Calculated properties

CrO2Sn (P63/mmc), neutral Sn on the Cr site (Sn_Cr), simulation box of 32 atoms by PBEsol+DMFT → largest lasting moment of a d shell in the paramagnet 2.935 μB, largest instantaneous moment of a d shell 3.068 μB
BiCa8Sb5 (I-4) by PBEsol → density of states within about 0.4 eV of the Fermi level 0.593 states/eV per atom
Ir5Mo4V(110) surface (P4/mmm), 7.7 Å slab by HSE06 → work function 4.7 eV
Pt5Ta4Zn(101) surface (P4/mmm), 11.1 Å slab by PBEsol → work function 4.5 eV
Cd5SeTe4 (I-4m2), neutral Cd self-interstitial (Cd_i), 30-atom simulation cell, with respect to the elemental phases by AM05 (remark: doubtful: it includes the strain energy of another functional's geometry) → formation energy 1.6 eV
FeSi-type RuSi (P213), Lu substituting for Ru, 1 in 16 by PBEsol → substitution energy 1.0 eV
AsOsZr(10-10) surface (P-62m), 22.7 Å slab by rev-vdW-DF2 → density of states within about 0.2 eV of the Fermi level 0.536 states/eV per atom
CoGaY(10-10) surface (P-62m), 11.9 Å slab by PBEsol → density of states within about 0.2 eV of the Fermi level 0.854 states/eV per atom
perovskite gadolinium manganite by PBEsol (remark: not the ground state) → lattice constant a 5.547 Å, lattice constant b 7.566 Å, lattice constant c 5.283 Å, density 7.795 g/cm³, mean distance to the nearest neighbour 2.029 Å, shortest distance between two atoms 1.963 Å; vs observed: a = 5.318, b = 5.866, c = 7.431 Å (orthorhombic distorted perovskite (Pbnm), single crystal, Pbnm setting, on the paper's own axes)
Sc8MnFeCu6 (Fmmm) by PBEsol → density of states within about 0.4 eV of the Fermi level 0.919 states/eV per atom, spin polarisation near the Fermi level -9.80 %, largest spin moment on one atom 0.453 μB, energy of mixing from Sc4FeCu3 and Sc4MnCu3 in the Pmmm structure 1.803 meV/atom
tetragonal lead titanate, vanadium substituting for Ti, 1 in every 8 substituted by HSE06 → calculated widest gap near the Fermi level 3.247 eV, calculated gap between filled and empty levels 3.247 eV, net spin moment of the cell 1 μB, largest spin moment on one atom 0.773 μB
CrNb2TaW4 (C2/m) by r²SCAN → lattice constant a 7.788 Å, lattice constant b 4.507 Å, lattice constant c 7.767 Å, density 14.91 g/cm³, mean distance to the nearest neighbour 2.664 Å, mean distance from Nb to its 14 nearest neighbours 2.961 Å
Hf5Ru4Zn (P4/mmm), (101) surface, 12.6 Å film by rMS-RPBEl (remark: doubtful: it includes the strain energy of another functional's geometry) → surface energy 2.7 J/m2
A-site-ordered perovskite Cu3Fe4O12Sr by PBEsol → density of states within about 0.4 eV of the Fermi level 0.522 states/eV per atom, spin polarisation near the Fermi level -18.17 %, largest spin moment on one atom 2.098 μB
Br6Rb2Re (Fm-3m), neutral Re self-interstitial (Re_i), simulation box of 36 atoms by r²SCAN (remark: not the ground state) → net spin moment of the cell 9 μB, largest spin moment on one atom 2.172 μB
zircon-type scandium vanadate, Se substituting for vanadium (Se_V), 1 in every 6 substituted by mBJ → calculated widest gap near the Fermi level 2.542 eV, calculated gap between filled and empty levels 0.202 eV; vs observed: undoped ScVO4 (I41/amd): optical gap 3.49 eV (77 K, lowest band of the luminescence excitation spectrum)
Sb6SeTe8 (C2/m), free-standing 2D crystal, N = 2 layers by r2SCAN+rVV10 → ionization energy 4.9 eV
AuLaO3 (P21/m) by r²SCAN → calculated widest gap near the Fermi level 2.045 eV, calculated gap between filled and empty levels 2.045 eV
O8Pb2TeU (P21/c) by r²SCAN → volume 15 Å³/atom; vs observed: volume 14.77 Å³/atom (296 K, diffraction)
CuPdSc (Cmcm) by PBEsol → lowest optical phonon at the zone centre (negative if imaginary) 77.46 cm⁻¹
AsFe2Ni (I4/mmm) by TM (remark: doubtful: it includes the strain energy of another functional's geometry) → formation energy -0.2 eV/atom
AlBNP(11-20) surface (P3m1), 6.3 Å slab by PBEsol → surface energy 1.4 J/m2
AgAl3Co (P3m1), Si substituting for Al (Si_Al) (9-fold site), 1 in every 27 substituted by SOGGA → density of states within about 0.4 eV of the Fermi level 0.297 states/eV per atom
As2PtRb2(100) surface (Cmcm), 6.6 Å slab by PBEsol → ionization energy 1.4 eV
C3O2Ti6 (C2/m) by TM → density of states within about 0.4 eV of the Fermi level 0.381 states/eV per atom
CuMgPd2 (P4/mmm) by r2SCAN+SOC → density of states within about 0.4 eV of the Fermi level 0.249 states/eV per atom
AlMgPt (Pnma), neutral Pt vacancy (V_Pt), 24-atom simulation cell, with respect to the elemental phases by r2SCAN+rVV10 (remark: doubtful: it includes the strain energy of another functional's geometry) → formation energy 3.2 eV
Au5Cu4Mg (P4/mmm) by HSE06 (remark: doubtful: it includes the strain energy of another functional's geometry) → formation energy -0.2 eV/atom
Ni2ScZr2(100) surface (P4/mbm), 7.3 Å slab by MS0 → density of states within about 0.2 eV of the Fermi level 0.965 states/eV per atom
BaF12V2 (P1), free-standing 2D crystal, 1L by rVV10 → cleavage energy 0.2 J/m2
Rh2Ag3AuZn6 (I4mm) by r²SCAN → calculated band gap 0.0 eV
MgNi2Cu3 (R-3m), (0001) surface, 12.5 Å film by HSEsol (remark: doubtful: it includes the strain energy of another functional's geometry) → surface energy 1.3 J/m2